According to PW91, tetragonal TiPbO<sub>3</sub> (uniaxial strain ε = -0.8% along [001]) has a mean atomic volume of 14 Å³/atom. In the lab, unstrained TiPbO3 (P4mm) shows a volume of 12.62 Å³/atom (298 K, diffraction). At the PBE level, Mn1 Ni2 Pb2 Y1 (Amm2) shows a mean atomic volume of 20 Å³/atom. According to PBE, InSc<sub>3</sub>Y<sub>2</sub>As<sub>6</sub> (Cm) has a mean atomic volume of 23 Å³/atom. At the LDA level, Li<sub>6</sub>NBr<sub>3</sub> (I4/m) (initial structure: I4/m) shows a mean atomic volume of 16 Å³/atom. In the lab, Li6NBr3 (Fm-3m) shows a volume of 17.59 Å³/atom (diffraction). According to PBE, TiSi<sub>2</sub>O<sub>6</sub> (C2) has a mean atomic volume of 15 Å³/atom. At the RPBE level, Sn<sub>2</sub>LaRbO<sub>6</sub> (P4/mmm) shows a mean atomic volume of 15 Å³/atom. According to PBE, YInN2 (Imm2) has a mean atomic volume of 14 Å³/atom. At the PBE level, cubic ZnTe (+1.5% (001) biaxial strain) shows a mean atomic volume of 30 Å³/atom. In experiments on unstrained ZnTe (F-43m), the volume is 28.22 Å³/atom (diffraction). According to PBEsol, AgW<sub>3</sub>Ta (Cm) (uniaxial strain ε = +2% along [001]) has a mean atomic volume of 16 Å³/atom. At the LDA level, rock-salt TaC (Fm-3m) shows a mean atomic volume of 11 Å³/atom. In experiments on it, the volume is 11.04 Å³/atom (diffraction). At the PET-MAD-S 1.6 (machine-learned potential) level, GaBSb2 (R3m) shows a mean atomic volume of 23 Å³/atom. At the MACE-MPA-0 (machine-learned potential) level, Zr3GeO8 (P-43m) shows a mean atomic volume of 11 Å³/atom. Experiment gives Zr3GeO8 (I-42m) a volume of 10.91 Å³/atom (diffraction). At the PBE level, CdMg3O4 (Pm) shows a mean atomic volume of 14 Å³/atom. At the PBEsol level, Ga<sub>5</sub>Cd (P-6m2) shows a mean atomic volume of 18 Å³/atom. According to PBE, ordered Cd<sub>0.5</sub>Zn<sub>0.5</sub>Te (P-4m2) has a mean atomic volume of 33 Å³/atom. According to r²SCAN, ordered W<sub>0.25</sub>Mo<sub>0.75</sub>C (Pmm2) (+1.6% (001) biaxial strain) has a mean atomic volume of 11 Å³/atom.